Calculated properties

Crystal & Symmetry & Case & expt. & Functional & Remark & Theoretical lowest direct bandgap [eV] \\
\hline
2H-WTe$_2$ & - & nanosheet, 3L & - & HSE06@PBE & - & 1.558 \\
trigonal CdHgTe$_2$ (11$\bar{2}$0) surface & P3m1, no. 156 & 6.8-Å-thick slab & - & DFT (LDA) & - & 1.396 \\
monoclinic BiGaO$_3$ & C2/m, no. 12 & - & - & DFT-PBEsol & - & 1.740 \\
MoSSe & Cm & sheet, 1 layer & - & rev-vdW-DF2 & - & 1.589 \\
rhombohedral WSSe & R3m, no. 160 & - & WSSe (alloy, P63/mmc): optical gap = 1.77 eV (1 layer, micro-photoluminescence peak) & PBEsol+D3(BJ)-ATM & - & 1.927 \\
monoclinic Cd$_2$ZnSSe$_2$ & Cm, no. 8 & - & - & HSE06@PBE & - & 1.627 \\
Sn2SSe & Pmc21 & sheet, 2 layers & - & HSE06@PBE & - & 1.552 \\
wurtzite ZnO & P63mc & - & band gap = 3.4 eV (298 K) & DFT-HSE06 & - & 2.409 \\
rhombohedral Al$_2$AsSb & R3m, no. 160 & - & - & DFT-PBEsol & - & 0.324 \\
GeAsSe & Pnna & sheet, 3 layers & - & HSE06+D3(BJ) & - & 2.426 \\
PbSnO2 & P4mm & sheet, 2 layers & - & DFT-r2SCAN & - & 1.439 \\
PbFBr & P4/nmm & (100) surface, 6.2 Å film & - & HSE06@PBE & - & 3.704 \\
cubic Cs$_2$GeF$_6$ (110) surface & Fm$\bar{3}$m, no. 225 & 13.0-Å-thick slab & - & PBE0@PBE & - & 8.867 \\
rutile-type SiO$_2$ (100) surface & - & 6.3-Å-thick slab & bulk SiO2 (P42/mnm): optical gap = 8.75 eV (single crystal, 290 K, optical absorption threshold) & WC & - & 4.655 \\
BaS & - & film, in (110) orientation,, thickness ≈ 11 Å & - & HSE06@PBE & - & 2.595 \\
rhombohedral GaS & R$\bar{3}$m, no. 166 & nanosheet, 1-layer & GaS (3-layer polytype, R-3m): band gap = 2.55 eV (film, room-temperature photoluminescence) & HSE06@PBE & - & 3.535 \\
trigonal Hg$_2$SeTe (11$\bar{2}$0) surface & P3m1, no. 156 & 4.6-Å-thick slab & - & DFT-PBE & - & 1.451 \\
rhombohedral CsBiF$_6$ (11$\bar{2}$0) surface & R$\bar{3}$, no. 148 & 4.1-Å-thick slab & - & HSE06@PBE & - & 5.347 \\
hexagonal-diamond Ge & P63/mmc & (11-20) surface, 8.0 Å film, hydrogen-capped & - & DFT-PBE & - & 1.432 \\
trigonal GaAl$_2$PAs$_2$ & P3m1, no. 156 & - & - & HSE06@PBE & - & 2.213 \\
nantokite (CuCl) & - & (110) slab, 9.6-Å-thick slab & bulk CuCl (F-43m): band gap = 3.4 eV & HSE06+D3(BJ) & - & 2.701 \\
orthorhombic ZrO$_2$ (100) surface & Pca2$_1$, no. 29 & 10.6-Å-thick slab & bulk ZrO2 (monoclinic, P21/c): smallest direct gap = 5.3 eV (electron energy loss spectroscopy) & PBE0@PBE & - & 6.392 \\
Ga2S2Se & Cc & (010) surface, 6.6 Å film & - & DFT-PBEsol & - & 1.920 \\
monoclinic NbOBrI & C2, no. 5 & - & - & DFT-HSE06 & - & 1.795 \\
triclinic In$_2$GaSe$_3$ & P1, no. 1 & - & - & DFT (LDA) & - & 0.343 \\
AuTeI & P21/c & (001) surface, 14.3 Å film & bulk AuTeI (P21/c): optical gap = 0.9 eV (approximate value, spectral reflectance) & DFT-PBEsol & - & 0.910 \\
trigonal SrMg$_2$FeH$_8$ (10$\bar{1}$0) surface & P$\bar{3}$m1, no. 164 & 11.7-Å-thick slab & - & DFT-HSE06 & doubtful & 3.871 \\
monoclinic PtPdSe$_2$S$_2$ (010) surface & P2$_1$/c, no. 14 & 5.6-Å-thick slab & - & HSE06@PBE & - & 0.863 \\
zinc-blende GaAs & F-43m & (110) surface, 8.2 Å film & bulk GaAs (sphalerite, F-43m): band gap = 1.42 eV (298 K) & HSE06@PBE & - & 1.780 \\
trigonal Mg$_2$Zn$_2$S$_3$Se (11$\bar{2}$0) surface & P3m1, no. 156 & 9.9-Å-thick slab & - & r2SCANh & - & 3.623 \\
cubic SrTe$_2$ (001) surface & Pa$\bar{3}$, no. 205 & 11.9-Å-thick slab & - & HSE06@PBE & - & 2.253 \\
rutile TiO$_2$ (100) surface & - & 11.6-Å-thick slab & bulk TiO2 (rutile, P42/mnm): smallest direct gap = 3.2 eV & DFT-PBE & - & 2.069 \\